DFT results

Formula; Space group; Case; Method; Result; measured
KTaO3; Pm-3m; -4.5% uniaxial strain along [001]; rVV10; mean atomic volume 12.6 Å3/atom; unstrained KTaO3 (Pm-3m): volume = 12.69 Å³/atom (298 K, diffraction)
Ru3Rh; Pm-3m; -; SCAN; density of states within about 0.4 eV of the Fermi energy 0.936 states/eV per atom; -
GeSi3; P-4m2; -0.8% biaxial strain in the (001) plane; DFT (PBEsol); "speed of sound (shear waves, polycrystal) 4.327 km/s; Debye characteristic temperature from elastic data 522.3 K"; -
rock-salt AgCl; Fm-3m; -; HSE06 hybrid DFT; calculated bandgap 2.41 eV; band gap = 3.25 eV (0 K, indirect)
AlB2-type TaB2; P6/mmm; applied [1-100]–[0001] shear of +3.6%; r2SCAN meta-GGA; "density of states within about 0.2 eV of the Fermi energy 0.313 states/eV per atom; average band velocity magnitude at E_F 9.068 10⁵ m/s; ħω_p (directional average) 9.232 eV; (ρλ)_avg over directions 5.830 10⁻¹⁶ Ω m²; strain energy 8.350 meV per atom; shear stress 8.067 GPa"; -
face-centered cubic Ru; -; -; DFT (PBEsol); "unit-cell parameter a 3.768 Å; mean nearest-neighbor separation 2.665 Å; mean nearest-neighbour (NN) distance of ruthenium for a coordination number of 12 2.665 Å"; -
Ti2MoRu; P4/mmm; -; DFT (PBEsol); "density of states within about 0.2 eV of the Fermi energy 0.782 states/eV per atom; average band velocity magnitude at E_F 4.883 10⁵ m/s; Hill shear modulus 82.20 GPa; E_Hill 218.0 GPa; stiffness matrix element C11 341.5 GPa; stiffness matrix element C12 157.5 GPa"; -
AgPd3; Pm-3m; -; DFT (PBE); formation energy from the elements -0.02 eV atom⁻¹; -